Calculated properties

With MACE-MPA-0 (machine-learned potential), we obtain for Pt₂Co₅NiGe₄ (Fmm2) a volume per atom of 13.2 Å³/atom.
With BEEF-vdW, we obtain for Ba₃PdAs₄ (Immm) a mean density of states in a window of roughly ±0.2 eV centred on EF of 0.325 states/eV per atom.
Calculations on Sr₂AsBr (C2/m) with r2SCAN+D3(BJ) yield an average ε∞ of 5.092 and a static refractive index n(0) averaged over directions of 2.256.
Calculations on Ca₂MgAl₃ (R3̄m) with GGA-PBEsol yield a bulk modulus B of 50 GPa.
When unstrained AgGaS2 (I-42d) is measured, the volume is 21.15 Å³/atom (diffraction). Calculations on chalcopyrite AgGaS2 (I-42d) (-0.75% uniaxial strain along [001]) with r²SCAN yield a volume per atom of 21.5 Å³/atom.
Calculations on Co3NiRu4 (Im-3m) (on the lattice of Co3NiMn4) with HSEsol yield a mean density of states in a window of roughly ±0.2 eV centred on EF of 0.399 states/eV per atom, a spin polarization around the Fermi energy of -57.47 % and a largest local magnetic moment (spin contribution) of 2.390 Bohr magnetons.
Calculations on tin nitride (R3̄m) with PET-OMAD-S (machine-learned potential) yield a formation energy of 0.34 eV/atom.
Calculations on Mo3Ge2Si4 (C222) with SevenNet-l3i5 (machine-learned potential) yield a volume per atom of 14.3 Å³/atom.
With sX-LDA, we obtain for NiRhF₆ (R3̄) (+2.4% biaxial strain in the (0001) plane) a total magnetic moment per atom of 0.38 μB/atom.
Calculations on Ba4CaO5 (I4/m) with rigid-ion Morse (force field) yield an elastic constant C44 of 19.68 GPa, a highest zone-center phonon frequency of the computed cell of 413.1 cm-1, a ν_VRH of 0.278, a polycrystalline P-wave velocity of 4.299 km/s, a transverse elastic wave velocity in the polycrystal of 2.383 km/s and a θD^el of 294.8 K.
Calculations on Cd₄In₆O₁₂Te (I4̄3m) with r²SCAN yield a density of 5.231 g/cm^3, an average nearest-neighbour interatomic distance of 2.106 Å, an a of 9.746 Å and a mean interatomic distance between cadmium and its 3 nearest neighbouring atoms of 2.192 Å.
Calculations on BaAl₂S₂Se₂ (Cccm) with LDA yield a hole effective mass mh* harmonically averaged over directions of 0.658 m_e.
With rVV10, we obtain for argon (Pm3̄n) (at 3 GPa) (remark: without LO-TO splitting) an ω_max(Γ) of 219 cm-1.
Calculations on Ba₂SrCaSe₄ (P2/m) with r²SCAN yield a volume per atom of 32.5 Å³/atom.
Calculations on K₂NaSc₃Se₆ (Cm) with LDA (remark: doubtful) yield an average electron effective mass of 0.80 m_e.
With PET-MAD-S 1.6 (machine-learned potential), we obtain for Mg₄Se₃Te (Cm) a lowest zone-center optical phonon frequency (negative if imaginary) of 44.65 cm-1.
With r²SCAN, we obtain for Pb₂Ge₃ (R3m) a density of 6.979 g/cm^3, an average nearest-neighbour interatomic distance of 2.615 Å, an a of 4.388 Å, a cell length c of 54.14 Å and an average distance from the Pb site to its 4 nearest neighbors of 2.755 Å.
Calculations on TaNb₂Mn (Immm) with r²SCAN yield a mean density of states in a window of roughly ±0.2 eV centred on EF of 0.569 states/eV per atom and a mean Fermi velocity ⟨vF⟩ of 5.322 10⁵ m/s.
With rVV10, we obtain for InAlPAs (Pmm2) (+1% biaxial strain in the (001) plane) an energy relative to the unstrained structure of 1.381 meV atom⁻¹ and a half-trace of the in-plane stress tensor (compression negative) of 0.897 GPa.
Calculations on VRuAgAu (Pmmm) with OFR2 (remark: doubtful) yield a total magnetic moment per atom of 0.28 μB/atom.
With r2SCAN+SOC, we obtain for InSb3N2As2 (P3m1) a formation energy of 0.39 eV/atom.
Calculations on La₃FeBi (R3m) with LDA yield a mean density of states in a window of roughly ±0.2 eV centred on EF of 0.851 states/eV per atom.
Calculations on CaPtAgGe2 (I-4m2) with GGA-PBEsol yield a bulk modulus B of 94 GPa.
In experiments on Ba3SrNb2O9 (P63/mmc), the volume is 16.33 Å³/atom (diffraction). Calculations on Ba₃SrNb₂O₉ (P3̄m1) with SevenNet-0+D3(BJ) (machine-learned potential) yield a volume per atom of 16.0 Å³/atom.
Calculations on NaSr₂LaTe₄ (P2/m) with PET-OMAD-S (machine-learned potential) yield a volume per atom of 34.6 Å³/atom.
With PET-MAD-S 1.6+D3(BJ) (machine-learned potential), we obtain for silicon phosphide (C2/m) a lowest zone-center optical phonon frequency (negative if imaginary) of 94.99 cm-1.
With r2SCANh, we obtain for Ga₅P₄Sb (Imm2) a computed minimum vertical band gap of 1.566 eV.
With HSE06+D3, we obtain for Sc4SeS3Cl4 (Fmm2) a highest zone-center phonon frequency of the computed cell of 346.2 cm-1 and a mixing enthalpy with respect to Pmmn ScSCl and Pmmn ScSeCl of 4.078 meV atom⁻¹.
Measurements on Mg4Nb2O9 (P-3c1) find a volume of 10.79 Å³/atom (diffraction). Calculations on Mg₄Nb₂O₉ (P6₃/m) with GGA-PBEsol yield a volume per atom of 11.1 Å³/atom.
With PET-OMAD-S (machine-learned potential), we obtain for Cd4Cu4S7Se (P3m1) a formation energy of -0.32 eV/atom.
Experiment gives Sb2S3 (Pnma) a smallest direct gap of 1.72 eV (single crystal, direct, optical absorption). With HISS+SOC, we obtain for antimony trisulfide (P2₁/c) a computed minimum vertical band gap of 2.567 eV.
With LDA, we obtain for Zn3Se2Te (C222) (remark: doubtful: the gap is so narrow that the bands may be crossed or inverted) a computed minimum vertical band gap of 0.069 eV.